First-principles data

According to AM05, CdMnS2 (Cm) has a cell volume per atom of 23 Å³/atom.
At the PBEsol level, NaNbS3 (R3c) shows a cell volume per atom of 21 Å³/atom.
At the rev-vdW-DF2 level, Cl6GeZr (P-31m) shows a cell volume per atom of 28 Å³/atom.
At the PBEsol level, AgMg2Pd (P4/mmm) ((110)-plane biaxial strain: +3.6%) shows a cell volume per atom of 17 Å³/atom.
According to EAM (force field), CoCuNi2 (P4mm) ((001)-plane biaxial strain: -3%) has a cell volume per atom of 11 Å³/atom.
At the PBEsol level, tetragonal O3W (P4/ncc) shows a cell volume per atom of 14 Å³/atom. When it is measured, the volume is 13.74 Å³/atom (diffraction).
According to rigid-ion Morse (force field), ordered Mg0.125Zn0.875O (Pm) ((010)-plane biaxial strain: +1.6%) has a cell volume per atom of 12 Å³/atom.
At the PBE+D3 level, AlCu (P4/mmm) ((001)-plane biaxial strain: +2.25%) shows a cell volume per atom of 13 Å³/atom. Experiment gives unstrained AlCu (C2/m) a volume of 14.03 Å³/atom (diffraction).
At the PBE+D3(BJ) level, GeN2Zn (P-6m2) (at p = 1.5 GPa) shows a cell volume per atom of 12 Å³/atom. When GeN2Zn (Pna21) at ambient pressure is measured, the volume is 11.40 Å³/atom (diffraction).
According to PET-MAD-S 1.6 (machine-learned potential), CdIn2Se4 (C2) has a cell volume per atom of 29 Å³/atom.
According to PBEsol, MnPtPd2Ni4 (P4mm) has a cell volume per atom of 12 Å³/atom.
According to LDA, O6SnSr2Ti (P4/mmm) (at p = 4 GPa) has a cell volume per atom of 12 Å³/atom.
At the MACE-MPA-0 (machine-learned potential) level, AlO5YZr (Amm2) (at p = 6 GPa) shows a cell volume per atom of 13 Å³/atom.
According to MACE-MPA-0 (machine-learned potential), Fe2GeO6Sr (P4/mmm) (at p = 2 GPa) has a cell volume per atom of 12 Å³/atom.
According to PBE, W2MoO9 (Cmmm) (+2% biaxial strain in the (001) plane) has a cell volume per atom of 16 Å³/atom.
According to r2SCAN, In2LaO6Y (P3m1) (at p = 3 GPa) has a cell volume per atom of 13 Å³/atom.
At the PBEsol level, CHfNNb (R3m) (uniaxial [0001] strain of -1%) shows a cell volume per atom of 11 Å³/atom.
According to LDA, NTa2 (R-3m) has a cell volume per atom of 13 Å³/atom.
At the PET-MAD-S 1.6 (machine-learned potential) level, Ba2BiNbO6 (P4/mmm) (at p = 6 GPa) shows a cell volume per atom of 15 Å³/atom.
According to CHGNet 0.3.0 (machine-learned potential), Ge5Si3 (P3m1) has a cell volume per atom of 23 Å³/atom.
According to PBEsol, Pd4S (P-421c) has a cell volume per atom of 14 Å³/atom.
At the r2SCAN level, HfPSbTi (P3m1) (ordered, space group P3m1, 25% unlike pairs) shows a cell volume per atom of 19 Å³/atom.
According to PBEsol, GeO8SiSn2 (Cmm2) ((010)-plane biaxial strain: -2.4%) has a cell volume per atom of 10 Å³/atom.
According to PBEsol, AsB6N5 (Cm) has a cell volume per atom of 7 Å³/atom.